HSE06 gives In₂Ti₆O (space group P3̄m1, trigonal) (P3̄m1 before relaxation) (remark: doubtful: it includes the strain energy of another functional's geometry) an E_form of -0.8 eV per atom. PBEsol gives Sc₃YLi₄Te₈ (space group C2/m, monoclinic) an E_form of -1.2 eV per atom. r2SCAN gives Sb₂AsTe (space group C2/m, monoclinic) (under +3% shear between [010] and [100]) a D(E) averaged from about 0.4 eV below to about 0.4 eV above EF of 0.542 states/eV per atom, an energy difference ΔE with respect to the unstrained lattice of 1.496 meV/atom and a shear stress component of 0.594 GPa. HSE06 gives Zr₃VSe₅Te₃ (space group P3m1, trigonal) (at the lattice parameters of VPt₃Se₅Te₃) a largest on-site spin moment of 1.944 μ_B. PBEsol gives AuAlS2 (space group I-42d) an E_form of -0.6 eV per atom. r2SCAN predicts that PbSi4C4Sn (space group Cm) (on the lattice of GeSi4C4Sn) has an average nearest-neighbor distance of 1.972 angstrom and an avg. NN distance at the Pb site (4 neighbors) of 2.513 angstrom. AM05 gives RuSr₃S₆ (space group R3̄c, rhombohedral) a D(E) averaged from about 0.4 eV below to about 0.4 eV above EF of 0.744 states/eV per atom. PBEsol gives WK₂F₆ (space group P6̄2m, hexagonal) a calculated Eg of 0.0 eV. HSE12s predicts that Sn₃Pd₂RuMg₃ (space group P6̄2m, hexagonal) has a calculated Eg of 0.0 eV. HSE06 predicts that NiK₂H₄ (space group I4/mmm, tetragonal) (under +2.25% shear between [001] and [100]) has a calculated lowest direct bandgap of 3.149 eV, an energy difference ΔE with respect to the unstrained lattice of 0.204 meV/atom and a shear stress component of 0.164 GPa. PBEsol gives Mn₂LaGeSi (space group I4mm, tetragonal) ((001) in-plane biaxial strain of +1.5%) an out-of-plane strain normal to (001) of -1.598 %. PET-OMat-S (machine-learned potential) predicts that V₂NbTiN₄ (space group P4/mmm, tetragonal) has an incompressibility of 278 GPa. PET-OMat-S (machine-learned potential) gives MnPtNi2 (space group P4/mmm) an E_form of -0.2 eV per atom. HSE06 gives InRuNbSc (space group P4mm, tetragonal) a D(E) averaged from about 0.2 eV below to about 0.2 eV above EF of 0.502 states/eV per atom and a Fermi-surface average of vF of 4.276 10⁵ m/s. HSE06 predicts that AgCoY₂O₆ (space group R3̄, rhombohedral) (remark: doubtful) has a largest on-site spin moment of 0.620 μ_B. r2SCAN gives In₅N₃As₂ (space group I4/mmm, tetragonal) a calculated Eg of 0.0 eV. HSE06 predicts that ordered CuGaS₀.₅Te₁.₅ (space group P1, triclinic) has a cell volume per atom of 25 Å³ per atom. PBEsol predicts that NiYSi (space group I4₁md, tetragonal) has a D(E) averaged from about 0.2 eV below to about 0.2 eV above EF of 0.721 states/eV per atom. optB88-vdW predicts that In₂AuTi₃ (space group P4/mmm, tetragonal) (+3% biaxial strain in (001), no Poisson relaxation) has a calculated Eg of 0.0 eV. PBEsol gives CoB (space group Pnma, orthorhombic) a cell volume per atom of 8 Å³ per atom. Experimentally, CoB (Pnma) has a volume of 7.86 Å³/atom (diffraction). PBEsol gives ordered LuP₀.₂₅As₀.₂₅Sb₀.₅ (space group P2/m, monoclinic) a cell volume per atom of 24 Å³ per atom. r2SCAN gives Co₂BaGe (space group P6₃/mmc, hexagonal) a magnetic moment per atom of 0.8 Bohr magnetons per atom. r²SCANh gives GeH₂Br₂ (space group C2/c, monoclinic) a calculated lowest direct bandgap of 5.391 eV. rev-vdW-DF2 gives TaHfC₂ (space group R3̄m, rhombohedral) a calculated Eg of 0.0 eV.